Simulation summary

SrCuO6I (space group P312, No. 149), +1.5% uniaxial strain along [1-100] by r2SCAN -> atomic volume 13.7 Å³ per atom
BaCdOS (space group P63mc, No. 186) by SevenNet-l3i5 (machine-learned potential) -> atomic volume 24.7 Å³ per atom
WRu2Ni (space group P4/mmm, No. 123) by LDA -> atomic volume 12.9 Å³ per atom
BaAg2GeS2Te2 (space group C2) by PBEsol -> atomic volume 26.7 Å³ per atom
Sn4SSeTe2 (space group R3m, No. 160) by r2SCAN -> atomic volume 29.5 Å³ per atom
InAlP2 (space group I-42d, No. 122) by r2SCAN -> atomic volume 22.9 Å³ per atom
LaMg2Zn2 (space group I4/mmm, No. 139) by PBEsol -> atomic volume 22.3 Å³ per atom
CsReCl6 (space group R-3, No. 148) by r2SCAN -> atomic volume 28.7 Å³ per atom
VRuPtAu (space group Pmmm, No. 47) by r2SCAN (remark: doubtful) -> atomic volume 14.9 Å³ per atom
Nb3TaMo4 (space group P4/mmm, No. 123) by PET-MAD-S 1.6 (machine-learned potential) -> atomic volume 16.8 Å³ per atom
Ba2CaSnSeS3 (space group Pm) by r2SCAN -> atomic volume 29.3 Å³ per atom
orthorhombic indium orthovanadate by SCAN+rVV10 -> atomic volume 13.4 Å³ per atom [observed: volume 13.53 Å³/atom (diffraction)]
Nb5Ge (space group P2/m, No. 10) by PET-MAD-S 1.6 (machine-learned potential) -> atomic volume 17.5 Å³ per atom
CsInBr3 (space group Imm2, No. 44), -3% biaxial strain in the (001) plane by PBEsol -> atomic volume 41.4 Å³ per atom
HfPdIn (space group P63/mmc, No. 194) by r2SCAN+SOC -> atomic volume 18.7 Å³ per atom
InGa3AlSb5 (space group R3m, No. 160) by GAM -> atomic volume 32.8 Å³ per atom
V4AlMo3 (space group Fmmm) by r2SCAN -> atomic volume 14.3 Å³ per atom
In2AlAsSb2 (space group P3m1, No. 156) by PBEsol -> atomic volume 30.5 Å³ per atom
Ru3Pt2Ni (space group P4/mmm), +0.75% biaxial strain in the (100) plane by HSE06 -> atomic volume 13.5 Å³ per atom
B1 yttrium(III) nitride, +3% uniaxial strain along [001] by HSE06 -> atomic volume 14.8 Å³ per atom [observed: unstrained YN (Fm-3m): volume 14.50 Å³/atom (diffraction)]
Cu2HgIn2Se5 (space group Cm, No. 8) by LDA -> atomic volume 24.5 Å³ per atom
TiOsIrAl (space group F-43m) by PET-OMAD-S+D3(BJ) (machine-learned potential) -> atomic volume 13.5 Å³ per atom
Ba4PI2Br3 (space group Cm) by PBEsol -> atomic volume 41.0 Å³ per atom
zinc tin trioxide (ZnSnO3) (space group Amm2, No. 38) by rigid-ion Morse (force field) -> atomic volume 16.6 Å³ per atom
niobium germanium carbide MAX phase by r2SCAN+SOC -> atomic volume 14.4 Å³ per atom
In2Al2PAs3 (space group R3m, No. 160) by GAM -> atomic volume 26.2 Å³ per atom
AlPt2In (space group Cmcm, No. 63) by r2SCAN -> atomic volume 17.5 Å³ per atom
TaIrRhZn (space group I-4m2, No. 119), +0.75% uniaxial strain along [001] by LAK -> atomic volume 15.2 Å³ per atom
MgCd2Hg3Te6 (space group P3m1) by PET-MAD-S 1.6+D3(BJ) (machine-learned potential) -> atomic volume 34.4 Å³ per atom
BaZnGe (space group P63/mmc, No. 194), +1.6% biaxial strain in the (0001) plane by HSE06 -> atomic volume 28.6 Å³ per atom [observed: unstrained BaZnGe (P63/mmc): volume 27.68 Å³/atom (diffraction)]
Ta5Pd2 (space group I4/mmm, No. 139) by EAM (force field) -> atomic volume 17.5 Å³ per atom
SrPtSn2Si (space group I4mm) by HISS -> atomic volume 23.0 Å³ per atom